{"compound": "InGaZnO4", "space_group": "P2/m, no. 10", "system": "vacancy on the O sublattice, with an ordered cation distribution, O site with local environment 3 In + 1 Zn, mean neighbour distance 2.12 Å, net spin moment 0 μB when the charge is +2 and 1 μB when it is +1, in a metastable geometry when it is +2", "method": "r2SCAN", "remark": "one charge is never the lowest (negative U); such values missed their lab check", "ΔE_rel at q = +2, initial geometry q = +1 [eV]": 0.92, "dimensionless Huang–Rhys coupling constant S for the defect relaxing in charge state +2 from its charge +1 geometry": 48, "ħΩ (charge +2, +2/+1 configuration coordinate) [meV]": 15, "ħΩ (charge +1, +2/+1 configuration coordinate) [meV]": 13, "photoluminescence linewidth at 0 K for recombination of a valence-band hole with the defect in charge state +1 [eV]": 0.36}
{"compound": "(10-10)-oriented AlN whose outermost Al atoms each carry one NH2 and whose outermost N atoms each carry one H", "system": "surface N atom (bonded to 4 Al; 2.7 Å below the surface's top heavy atom; one of 6 alike)", "method": "PBEsol ΔSCF on r²SCAN+rVV10 geometries", "remark": "its lab check passed, but had no case like this", "N 1s XPS binding energy on the vacuum scale with single-line experimental calibration [eV]": 400.99, "N 1s binding energy shift relative to the substrate peak [eV]": 0.05}
{"compound": "low quartz (SiO2)", "system": "Be at an interstitial site, most stable configuration on the diffusion path", "method": "HSE06", "remark": "not checked against measurements", "lowest diagonal component of the elastic dipole tensor in its principal axes, for charge state +2 and a Fermi level at the valence band edge (positive if it swells the crystal) [eV]": -1.6, "second-largest principal value of the elastic dipole tensor P_ij at q = +2 with the Fermi level at the valence band edge (positive sign for expansion) [eV]": -0.5, "largest elastic dipole eigenvalue at charge +2, Fermi energy at the valence-band maximum (positive if the lattice expands) [eV]": -0.1}
{"compound": "m-HfO2", "system": "Sn dopant on a Hf site, overall spin moment 1 μB when the defect charge is +1, 0 μB when it is 0", "method": "HISS", "remark": "the host also self-traps holes; such values missed their lab check", "vertical photoionization energy for hole emission from charge state +1 [eV]": 2.10}
{"compound": "c-Si", "system": "pair made of substitutional Au and C at an interstitial site, charge 0, spin 3/2, about Cs symmetry, nucleus: Si with 4 Si at 2.32 to 2.36 Å, 3.39 Å from the atom with the most spin, mean of 2 alike", "method": "HSE06", "remark": "a state with opposed spins is lower; the ground state is unsure", "∫(ρ↑ − ρ↓) dV over the atom's Voronoi cell [electrons]": 0.076, "N_s↑ − N_s↓ in the atom's PAW sphere [electrons]": 0.005, "integrated p spin density inside the atomic PAW sphere [electrons]": 0.028, "atomic d spin population ρ_d (PAW sphere) [electrons]": 0.004}
{"compound": "a-TiO2 (4.1 OH/nm²)", "system": "reaction [C5H7O2]* + HfCl4 → Cl* + [C5H7O2]HfCl3* at a full inhibitor layer of acetylacetone (enol) (bound by Hacac + OH* → C5H7O2* + H2O; 2.0 per nm²), surface cell area 1.46 nm², p = 10 Pa", "method": "transition-state theory on rev-vdW-DF2//r²SCAN+rVV10", "remark": "not checked against measurements; a higher saddle may lie on the way; one patch of a glass that a learned potential made; with estimated vibrations", "log10 of the first-order rate constant for reaction of the adsorbed species, in s⁻¹, at 250 °C": 1.4}
{"compound": "LaOs4Sb12", "space_group": "Im-3", "experiment": "a = 9.303 Å (X-ray diffraction)", "method": "r2SCAN", "cell length a [Å]": 9.367}
{"compound": "solid ZnCl2", "space_group": "Pna21", "system": "etch reaction ZnCl2(s) + N2H4(g) → ZnCl2(N2H4)(g)", "method": "rev-vdW-DF2//r²SCAN+rVV10", "remark": "only r2SCAN+rVV10 has a lab check's verdict", "overall reaction energy per atom removed [eV]": 0.39}
{"compound": "bare Ru(0001)", "system": "reaction Ru(EtCp)(NC4H4) → C11H12NRu* + H* (by C-H scission; Ru(EtCp)(NC4H4) = (ethylcyclopentadienyl)(pyrrolyl)ruthenium) at a full inhibitor layer of aniline (bound by aniline → C6H6N* + ½ H2; 1.9 per nm²), 1.57 nm² cell", "method": "rev-vdW-DF2//r²SCAN+rVV10", "remark": "not checked against measurements; a spectator ligand has slipped on or left its metal; no path to this product was searched; the inhibitors move aside, over an unknown barrier", "reaction energy from the separated reactants to the adsorbed products [eV]": -1.53}
{"compound": "SiH3 on Ir(111) in the presence of preadsorbed acac (3.1 ligands/nm²)", "system": "1.61 nm² cell, acac: acetylacetonate", "method": "rev-vdW-DF2", "remark": "this method missed its lab check on clean surfaces; a bond is so stretched that an adsorbate may be little more than its pieces; the layer rearranges into a higher form than its reference, and a lower one may exist; the layer has a lower arrangement that the search missed; the search may have missed a lower arrangement of the layer", "E_f (vs. SiH4(g), H2(g)) [eV]": -1.69}
{"compound": "zinc blende SiGe", "system": "pair made of a vacancy on the Si sublattice and F at an interstitial site, ordered compound, not a random alloy, M_tot(q = -1) = 2 μB, M_tot(q = -2) = 1 μB", "method": "HSE06", "remark": "the same atoms are lower as another defect; the spin is unsure; such values missed their lab check", "ΔE_rel at q = -1, initial geometry q = -2 [eV]": 0.16, "dimensionless Huang–Rhys coupling constant S for the defect relaxing in charge state -1 from its charge -2 geometry": 12, "ħΩ (charge -1, -1/-2 configuration coordinate) [meV]": 14, "ΔE_rel at q = -2, initial geometry q = -1 [eV]": 0.15, "dimensionless Huang–Rhys coupling constant S for the defect relaxing in charge state -2 from its charge -1 geometry": 11, "ħΩ (charge -2, -1/-2 configuration coordinate) [meV]": 13}
{"compound": "m-ZrO2(-111) fluorinated to 18.0 F per nm²", "system": "reaction Zr(NMe2)2* + 2 F* → Zr vacancy + ZrF2(NMe2)2(g) at a top Zr atom (originally bonded to already come out onto the surface, 6.4 Å from its site, and has 6 F), reconstructed surface, 1.33 nm² cell", "method": "ωB97M-V//r²SCAN+rVV10", "remark": "not checked against measurements; includes a rearrangement of the surface; the surface has many rebuilt forms, and lower ones may exist; the surface is metastable, as it has a lower form", "energy cost of releasing the etch product from the surface into the gas phase [eV]": 3.23}
{"compound": "TaN/Ga0.67Sc0.33N/TaN stack in short circuit ((0001)-oriented wurtzite film, Ta-terminated (111) electrodes)", "system": "single-domain film 8 cation planes thick, less abundant cation ordered in zigzag chains, TaN in the rock-salt structure strained to match the film", "method": "LDA on r²SCAN+rVV10 geometries", "remark": "the same calculation in HSE06 missed its lab check; the electrode is strained by up to 6.5%; an interface reacted", "n-type SBH (polarization away from the interface) [eV]": 1.58, "electron SBH at the interface on the head side of the polarization vector [eV]": 0.89, "E_F − E_V at the interface that the polarisation points away from [eV]": 1.46, "hole SBH at the interface on the head side of the polarization vector [eV]": 2.15}
{"compound": "interstitial Mg atom in a-SiC:H with 42% H", "system": "charge state +1, E_F at midgap, averaged over the lowest-energy site of each cell", "method": "r²SCAN+rVV10 on r²SCAN geometries", "remark": "not checked against measurements; the glass is a bond-switching model; charge or spin leaves the guest in some cells", "E_sol vs. bulk Mg [eV]": 1.90, "dissolution energy with respect to a free Mg atom [eV]": 0.08}
{"compound": "a-InGaZnO (In:Ga:Zn = 2:1:2)", "system": "In atom (bonded to 6 O at 2.10 to 2.29 Å), defect-free quenched configuration #4", "method": "LAK on r²SCAN geometries", "remark": "such values missed their lab check, which had only other elements; a learned potential made the glass", "quadrupole coupling constant C_Q of ¹¹⁵In [MHz]": -112}
{"compound": "Hf0.5Zr0.5O2 (polar orthorhombic Pca2₁) doped with Ni on 6.25% of the cation sublattice and charge-balanced by vacancies on 3.12% of O sites", "system": "0 GPa, one Hf15Zr15Ni2O62 quasirandom supercell, spatially uniform +P to −P switching, cross-plane oxygen motion through Pbcm", "method": "r2SCAN", "remark": "not checked against measurements", "polarization switching barrier [meV per formula unit]": 174.2, "energy difference between the reversed and initial states at fixed dopant positions [meV per formula unit]": 26.1, "spontaneous polarization P_s (half the switched charge along c) [μC cm⁻²]": 70.7}